DFT results

Pt2Co in I4/mmm, tetragonal was studied in DFT (r2SCAN), where its enthalpy of formation equals -0.15 eV per atom. Zn2MgSb2 in P-3m1, trigonal (no spin) was studied in r2SCAN+rVV10, where its ρ equals 5.73 g/cc, its cohesion energy equals 2.33 eV per atom and its density of states at the Fermi level equals 0.114 per eV per atom. Within r2SCAN+rVV10, Bi2O2Se in I4/mmm, tetragonal is found to have an enthalpy of formation of -1.11 eV per atom. Measurements on it find a formation enthalpy of -438 kJ/mol (give or take 0.035, at 298 K, from decomposition pressures). Within r2SCAN+rVV10, ThWSi2 in Pnma is found to have a ρ of 10.37 g/cc, a cohesion energy of 6.59 eV per atom and a density of states at the Fermi level of 0.47 per eV per atom. Within DFT (r2SCAN), the (11-2) surface of Ni7PdSi8 in P-1 (no spin) is found to have a vacuum work function of 5.08 eV. triclinic WO3 in P-1, triclinic was studied in r2SCAN+rVV10, where its volume per atom equals 12.8 Å3/atom. Experiment gives it a volume of 13.19 Å³/atom (diffraction). Within the study of doping limits (r2SCAN, against HSE06's band edges), AlTaO4 in C2/m is found to have an E_CBM − E_pin for n-type doping of 0.14 eV and a p-type pinning energy relative to the VBM of 1.85 eV. Within hybrid DFT (HSE06), La3AlTe6 in Cmc21 is found to have a calculated band gap Eg of 1.82 eV. The (111) surface of fluorite-type PtSn2 in Fm-3m was studied in DFT (r2SCAN), where its surface energy σ equals 0.56 J/m2. Within r2SCAN+U, cubic Y2O3(111) surface in Ia-3, cubic (remark: with the H2O and NH3 split) is found to have an E_ads(H2O) − E_ads(NH3) on a metal or metalloid ion of -0.96 eV. Within band alignment in G0W0 (on r2SCAN's bands), the (110) surface of antiperovskite Ca3BiN in Pm-3m (remark: about 1.0 eV more on a face of like energy) is found to have a quasiparticle ionisation energy (IE) from G_0W_0 of 2.51 eV, an EA (G0W0) of 1.11 eV, a G0W0 hole injection barrier from InP at the lowest-energy surface of -3.48 eV and a G0W0 limiting barrier height from InP of -3.48 eV. The (130) surface of TmAuAl2 in Cmcm was studied in DFT (r2SCAN), where its vacuum work function equals 3.95 eV. ordered PbHf0.75Ti0.25O3 in Pm, monoclinic was studied in DFT (r2SCAN), where its compression modulus equals 136 GPa. MgK2Te2 in Ibam, orthorhombic was studied in the study of doping limits (r2SCAN, against HSE06's band edges), where its E_CBM − E_pin for n-type doping equals 0.226 eV and its p-type pinning energy relative to the VBM equals 0.16 eV. Al5Ra3 in P6_3/mmc, hexagonal was studied in DFT (r2SCAN), where its modulus of rigidity equals 20 GPa and its modulus of elasticity in tension equals 51 GPa. BiErTe3(11-20) surface in R3m, rhombohedral was studied in r2SCAN+rVV10, where its surface energy σ equals 0.72 J/m2. Interstitial O in Zr5TaSi4 in P4/m was studied in DFT (r2SCAN), where its single-atom oxygen binding energy in the host equals 4.83 eV, its relaxation volume of one O interstitial equals 2.9 Å3 and its total magnetic moment of the cell with one extra O atom relative to the pristine cell equals 0.00 μ_B. Within DFT (r2SCAN), AcLuO3 in Pnma, orthorhombic is found to have a net magnetization of 0.00 Bohr magnetons per atom. The (10-17) surface of Zr2Nb3Re in R-3m was studied in DFT (r2SCAN), where its surface energy σ equals 2.58 J/m2. Sr2CdO3 in Immm was studied in DFT (r2SCAN), where its compression modulus equals 105 GPa. Heusler Ga2IrLi was studied in DFT (r2SCAN), where its net magnetization equals 0.00 Bohr magnetons per atom. Within DFT (r2SCAN), Sr3SiO5(112) surface in I4/mcm, tetragonal is found to have a H2O adsorption energy ΔE_ads in the molecular state from r2SCAN of -1.03 eV. Within DFT (r2SCAN), InAl2Sb3 in Cc is found to have a net magnetization of 0.00 Bohr magnetons per atom. Within r2SCAN+rVV10, Y7In3N2 in I4/mmm is found to have a ρ of 5.75 g/cc, an energy relative to competing phases of 40 meV per atom, a cohesion energy of 5.07 eV per atom and a density of states at the Fermi level of 0.18 per eV per atom. Within DFT (r2SCAN), CdPd4Si2 in P4_2/mnm, tetragonal is found to have a ρ of 9.10 g/cc, an energy relative to competing phases of 122 meV per atom, a cohesion energy of 4.30 eV per atom and a density of states at the Fermi level of 0.32 per eV per atom. Within the study of doping limits (r2SCAN+rVV10, against HSE06's band edges), orthorhombic BaF2 in Pnma is found to have an E_CBM − E_pin for n-type doping of 0.52 eV and a p-type pinning energy relative to the VBM of 0.13 eV. Within DFT (r2SCAN), Cr3InMg2S8 in R-3m, rhombohedral is found to have a largest atomic magnetic moment of 2.79 μ_B, a net magnetization of 0.00 T and a ferromagnetic stabilization energy relative to the lowest competing magnetic order of -7 meV per magnetic atom. Within DFT (r2SCAN), Ca5Rh14B10 in Fmmm is found to have a ρ of 7.57 g/cc, an energy relative to competing phases of -2 meV per atom, a cohesion energy of 5.82 eV per atom and a density of states at the Fermi level of 0.17 per eV per atom. NbTi4Ge3(0001) surface in P-31m, trigonal (slab: large) was studied in DFT (r2SCAN), where its F adsorption energy (r2SCAN) equals -2.693 eV. Within r2SCAN+rVV10, CuBaAs2 in Cmcm, orthorhombic is found to have an enthalpy of formation of -0.77 eV per atom. mullite-type Al4Bi2O9 was studied in hybrid DFT (HSE06), where its calculated band gap Eg equals 4.19 eV. Within DFT (r2SCAN), anti-rutile Ti2N(111) surface is found to have a vacuum work function of 4.17 eV.